Sr4Ni11O25 [P-1, no. 2] by r2SCAN+rVV10 → energy of formation -1.45 eV/atom
CuGaI2 [I4/mcm, no. 140] by r2SCAN+rVV10 → energy of formation -0.19 eV/atom
AcMnGe [P4/nmm, no. 129] by r²SCAN → lead of the lowest order, collinear or not, over parallel spins 169 meV per magnetic atom
boron arsenate [I-42m, no. 121] by r2SCAN+rVV10 → volume 9.9 Å³/atom; vs experiment: BAsO4 (P3121): volume 10.25 Å³/atom (diffraction)
W2Mo2ReC5 [C2], no spin by PBE → density 12.91 g/cm³, cohesive energy 7.77 eV/atom, states at Fermi level 0.15 per eV per atom
Mn2OF3 [P-1, no. 2] by r2SCAN+U → volume 11.1 Å³/atom
Pd3Hg4Pb3 [Im-3m, no. 229] by r2SCAN+rVV10 → volume 22.4 Å³/atom
NpFe2Si2 [I4/mmm, no. 139] by r²SCAN → calculated band gap 0.00 eV
AsCl2F [P212121, no. 19] by r2SCAN+rVV10 → energy of formation -1.34 eV/atom
Tl3ScO3 [P21/m, no. 11] by r2SCAN+rVV10 → net moment 0.00 μB/atom
TiPO3F3 [P-1] by r2SCAN+rVV10 → volume 12.7 Å³/atom
CrNi3B4 [Pm, no. 6] by r²SCAN → net moment 0.04 μB/atom
manganese dioxide [Pbcn, no. 60] by r2SCAN+U+rVV10 → largest atomic moment 2.50 μB, magnetisation 0.00 T, lead of parallel spins over the best other order -15 meV per magnetic atom; vs experiment: MnO2 (P42/mnm): ordered moment 2.34 μB (for Mn)
Li2VBeH6 [P21, no. 4] by r²SCAN → energy of formation -0.28 eV/atom
VRu2As [Fm-3m, no. 225] by PBE → density 9.74 g/cm³, energy above competing phases 170 meV/atom, cohesive energy 5.57 eV/atom, states at Fermi level 1.42 per eV per atom
BiTiOsO6 [P312, no. 149] by r²SCAN → largest atomic moment 1.33 μB, magnetisation 0.00 T, lead of parallel spins over the best other order -37.5 meV per magnetic atom
FeSeS [Pca21] by r²SCAN → net moment 0.00 μB/atom
NaLiTe [P63mc] by r²SCAN → electronic permittivity by r2SCAN 4.91
NaBa2InS4 [Ama2, no. 40] by r2SCAN+rVV10 → net moment 0.00 μB/atom
DyAgSb2 [P4/nmm, no. 129] by r²SCAN → energy of formation -0.70 eV/atom
tetragonal strontium cobalt tungstate, bands: r2scan by constrained RPA (on r2SCAN's bands without spin) → repulsion U in the frontier d bands by constrained RPA 3.7 eV, Hund's coupling J in the frontier d bands by constrained RPA 0.52 eV, ratio U/W of the frontier d bands by constrained RPA 1.22, ratio of the cost of moving an electron between two ions to its orbitals' spread by hopping 2.02
NaMn2AsTe [P4mm, no. 99] by r2SCAN+rVV10 → largest atomic moment 3.98 μB, magnetisation 0.00 T, lead of parallel spins over the best other order -439 meV per magnetic atom
HfPdGa [P-6m2, no. 187] by PBE → net moment 0.00 μB/atom
CdGaAlTe4 [I-4, no. 82] by r²SCAN → calculated band gap 1.25 eV